Simulation summary

Within r2SCAN+D3(BJ), the tantalum tungsten sulfide TaW₂S₆ (#8) (+0.8% axial strain in the [010] direction) is found to have a volume of 18 Å³/atom.

Within rev-vdW-DF2, distorted 1T-NbTe₂ is found to have a volume of 26 Å³/atom. As measured, NbTe2 (C2/m) has a volume of 26.20 Å³/atom (diffraction).